[GGA-PBEsol] Zr4CrC2N3 (I4/mmm), on the lattice of Zr4TiC2N3 (remark: doubtful: two programs disagree under PBEsol): net magnetization = 0.3 μB/atom
[PBE+rVV10L] cubic perovskite calcium ruthenium trioxide: net magnetization = 0.4 μB/atom
[GGA-PBEsol] Pb3SnRu2O9 (P4/mmm), +3% biaxial strain in the (001) plane: net magnetization = 0.2 μB/atom
[TPSS] SnReS4 (P3m1): net magnetization = 0.1 μB/atom
[r²SCAN] Co3Cu3Al2 (#69): net magnetization = 0.4 μB/atom
[GGA-PBE] CrMoO6 (#123), using the WMoO6 cell parameters: net magnetization = 0.0 μB/atom
[r²SCAN] Ag3NiO3 (#136): net magnetization = 0.0 μB/atom
[GGA-PBEsol] WNbIr2Co4 (#38) (remark: doubtful): net magnetization = 0.1 μB/atom
[LDA] CoPd3Ni2 (#38): net magnetization = 0.7 μB/atom
[rev-vdW-DF2] CoAgNi (#156), [0001] axis strained uniaxially by -0.75% (remark: doubtful): net magnetization = 0.0 μB/atom
[GGA-PBE] MgMnAs2 (#160): net magnetization = 0.8 μB/atom
[rev-vdW-DF2] Cr2OSeI2 (Pmm2): net magnetization = 1.0 μB/atom
[GGA-PBE] Hf9V3WP (P63/mmc): net magnetization = 0.0 μB/atom
[GGA-PBE] W3VSe6Te2 (#156): net magnetization = 0.1 μB/atom
[r²SCAN] Bi2FeAlO6 (#148), +2% isotropic strain within the (0001) plane: net magnetization = 0.5 μB/atom
[GGA-PBE] vanadium diselenide, two-dimensional (2D) nanosheet, +1% in-plane biaxial strain (remark: not the ground state; doubtful): net magnetization = 0.2 μB/atom
[GGA-PBEsol] iron monoboride (#62), -1.5% (001) biaxial strain, out-of-plane dimension fixed: net magnetization = 0.5 μB/atom; vs experiment: unstrained FeB (beta-FeB type, Pnma): saturation moment per atom = 0.55 μB (4 K, magnetometry)
[GGA-PBEsol] PdNi2 (#71): net magnetization = 0.5 μB/atom
[GGA-PBEsol] Sr2ZrRuO6 (#87), +3.6% isotropic strain within the (001) plane: net magnetization = 0.2 μB/atom
[GGA-PBEsol] L12 Fe3Pd: net magnetization = 2.1 μB/atom
[GGA-PBEsol] RuWO5 (#107), +2.25% shear, axes [100] and [001]: net magnetization = 0.1 μB/atom
[GGA-PBEsol] CrNiTe2 (#160): net magnetization = 0.7 μB/atom
[GGA-PBEsol] CoNi2Cu (R3m), +2.4% uniaxial strain along [11-20], other dimensions held: net magnetization = 0.7 μB/atom
[GGA-PBE] BaNi4Sb6 (#15): net magnetization = 0.0 μB/atom